Computed values

- AgHg2InSe2S2 in P1: r2SCAN+rVV10 (remark: doubtful: the gap is so narrow that the bands may be crossed or inverted) calculated direct band gap 0.073 eV
- InGa4P4Sb in Cm: DFT (r2SCAN) E$_f$ -0.40 eV per atom
- BeS$_4$Te$_2$Zn$_5$ in P3m1: TASK calculated bandgap 1.67 eV
- CuRu$_4$ in Immm, under biaxial strain of +1.2% in the (001) plane: DFT (r2SCAN) mean density of states in a window of roughly ±0.2 eV centred on E$_F$ 1.043 states/eV per atom, elastic strain energy 6.681 meV per atom, average in-plane normal stress (+ tensile, − compressive) 6.527 GPa
- Cd$_3$S$_2$Te in Cm, Imm2 site ordering: hybrid DFT (HSE06) atomic volume 28.5 Å3/atom
- Ag$_2$I$_6$Te in R-3: LDA (VWN) (remark: doubtful) hole eff. mass (directional harmonic avg.) 0.771 m_e
- Ta6PdPt in Pm-3: revTPSS mean density of states in a window of roughly ±0.2 eV centred on E$_F$ 1.047 states/eV per atom
- Ge$_2$SeSnTe$_2$ in P-3m1, under biaxial strain of +1% in the (11-20) plane: DFT (PBEsol) atomic volume 26.2 Å3/atom
- MnIr2Si in Fm-3m: OFR2 atomic volume 13.3 Å3/atom
- B$_4$Cr$_2$Nb in Immm: r2SCAN-L (remark: doubtful: it includes the strain energy of another functional's geometry) E$_f$ -0.50 eV per atom
- ε-FeSi in P2$_1$3: rMS-RPBEl atomic volume 10.8 Å3/atom
- WV4 in I4/m, +2% biaxial strain in the (001) plane: PET-OMAD-S (machine-learned potential) atomic volume 13.7 Å3/atom
- Ti2FeIr2PdZn2 in P-4m2: hybrid DFT (HSE06) E$_f$ -0.57 eV per atom
- C$_{10}$H$_4$N$_2$S$_2$ in P2$_1$/c, under biaxial strain of +1% in the (010) plane: rVV10 hole eff. mass (directional harmonic avg.) 2.729 m_e
- Al$_2$Co$_5$Ni in I4/mmm: DFT (PBEsol) atomic volume 11.0 Å3/atom
- Br$_2$HfI$_4$In$_2$ in C2/m, under biaxial strain of +1.5% in the (100) plane: DFT (PBEsol) atomic volume 36.1 Å3/atom
- Co$_4$PtRh$_3$ in R3m: BEEF-vdW mean density of states in a window of roughly ±0.2 eV centred on E$_F$ 1.286 states/eV per atom, spin polarization P close to the Fermi level -25.91 %, largest on-site spin moment 1.860 μB
- PtS$_4$Zr in P2/m, -0.5% axial strain in the [001] direction: TASK hole eff. mass (directional harmonic avg.) 0.693 m_e
- BaCuFeLuO$_5$ in P4mm, -0.75% axial strain in the [110] direction: DFT (PBEsol) (remark: not the ground state) atomic volume 12.2 Å3/atom; vs expt.: unstrained BaCuFeLuO5 (P4mm): volume 12.58 Å³/atom (diffraction)
- Cu$_3$NiPdSc in R3m: DFT-LDA calculated bandgap 0.00 eV
- CoMoTi$_3$V$_3$ in Fmmm: DFT (r2SCAN) mean density of states in a window of roughly ±0.4 eV centred on E$_F$ 1.137 states/eV per atom, relative energy vs. R-3 ordering 10.70 meV per atom
- InMn$_5$ in Cmmm: PET-OMat-S (machine-learned potential) bulk modulus 127 GPa
- As$_6$C$_6$Mn$_2$Ru in P-31m: hybrid DFT (HSE06) (remark: not the ground state) magnetic moment 0.00 μB per atom
- PdY in Cmcm, keeping the YCu lattice: DFT (PBEsol) bulk modulus 110 GPa
- Ag$_6$O$_7$Si$_2$ in P2/c, -1.5% axial strain in the [010] direction: DFT (r2SCAN) lattice constant a 7.990 Å, unit-cell parameter b 5.208 Å, lattice parameter c 10.64 Å, crystallographic density D$_x$ 6.754 g/cm^3, mean nearest-neighbour (NN) spacing 1.875 Å, d$_{min}$(Ag–first shell) 2.180 Å; vs expt.: unstrained Ag6O7Si2 (monoclinic, P2/c): density 6.58 g/cm³ (single crystal)
- Al$_4$CoCuRu$_2$ in Amm2: PET-OMat-S (machine-learned potential) (remark: without LO-TO splitting) maximum zone-center phonon frequency (no LO-TO splitting) 436 1/cm
- FNbO$_3$Tl$_2$ in I4mm: BLYP (remark: doubtful) electron effective mass 0.46 m_e
- CLi$_2$N$_2$ in I4/mmm: GW (G0W0 from PBEsol) calculated direct band gap 5.935 eV
- Br$_4$K$_2$Mn in I4/mmm, keeping the Rb$_2$MnBr$_4$ lattice: r2SCAN+rVV10 largest on-site spin moment 4.611 μB
- α-Mg2V2O7 in P21/c, -1% uniaxial strain along [010]: hybrid DFT (HSE06) lowest q = 0 optical phonon frequency ν$_{opt}$ (minus sign if imaginary) 119.3 1/cm
- O$_6$SrTeZr in P312, under 9 GPa: DFT (PBEsol) median ħω of optical transitions 9.038 eV
- AlBiCa$_2$O$_6$ in R3: DFT (PBEsol) atomic volume 11.9 Å3/atom